Computed values

Task: estimate the r2SCAN+D3(BJ) result for hexagonal gallium(II) sulfide (+3% strain along the [11-20] axis, no transverse cell relaxation).
Answer: strain energy 7.071 meV per atom and stress along the uniaxial loading direction (positive for tension) 3.405 GPa

Task: estimate the PBEsol result for calcium tungstate (CaWO4) in I4_1/a ((001)-plane biaxial strain: +1.5%).
Answer: V/N 13 Å3/atom
Experimentally, unstrained CaWO4 (I41/a) has a volume of 13.03 Å³/atom (diffraction).

Task: estimate the LDA result for ScMnCuPt in F-43m.
Answer: formation energy from the elements -0.3 eV per atom

Q: What does AM05 give for KTlPbI4 in Cm (remark: doubtful)?
A: The hole eff. mass (directional harmonic avg.) is 0.682 m₀.

Task: estimate the r²SCAN result for InBPAs in Pmm2.
Answer: cell length a 3.627 Å, cell length b 3.705 Å, unit-cell parameter c 5.669 Å, theoretical density 5.046 g/cm^3 and average nearest-neighbor distance 2.215 Å

Q: What does r²SCAN give for In4SbAs5 in Imm2 (remark: without LO-TO splitting)?
A: The ω_max(Γ) is 221 cm-1.

Task: estimate the optB88-vdW result for V2SnPtS8 in P3m1.
Answer: calculated electronic band gap 0.0 eV

Task: estimate the rVV10 result for Zr3Ti3Te4 in Amm2 (+2% strain applied along the [100] axis).
Answer: V/N 25 Å3/atom

Q: What does HSE06 give for BeHgS2 in P-4m2 (-0.75% uniaxial strain along [001])?
A: The calculated electronic band gap is 2.0 eV.

Task: estimate the r²SCAN result for Sc6Sn2O in Fm-3m.
Answer: formation energy from the elements -1.1 eV per atom

Q: What does MACE-MPA-0 (machine-learned potential) give for La2Rh3Pt in R-3m?
A: The elastic modulus C44 is 30.24 GPa, the Poisson's ratio (Hill) is 0.375, the longitudinal acoustic velocity (polycrystalline average) is 4.051 km/s, the shear sound speed (polycrystalline) is 1.810 km/s and the Debye temperature derived from elastic moduli is 226.1 K.

Q: What does r2SCAN+D3(BJ)-ATM give for RbK2NaBr4 in P2/m?
A: The V/N is 34 Å3/atom.

Q: What does PBEsol give for RbScS2 in R-3m?
A: The V/N is 24 Å3/atom.
Measurements on it find a volume of 23.98 Å³/atom (293 K, diffraction).

Task: estimate the LDA result for AlAsSiS in P3m1 (remark: doubtful: it includes the strain energy of another functional's geometry).
Answer: formation energy from the elements -0.5 eV per atom

Task: estimate the PBEsol result for LaLu3O6 in Pmn21 (+2% biaxial strain in the (100) plane, other dimensions held).
Answer: average in-plane normal stress (+ tensile, − compressive) 6.243 GPa

Task: estimate the HSE06 result for Rb2Na4Ag2S3O in Pm.
Answer: calculated electronic band gap 3.0 eV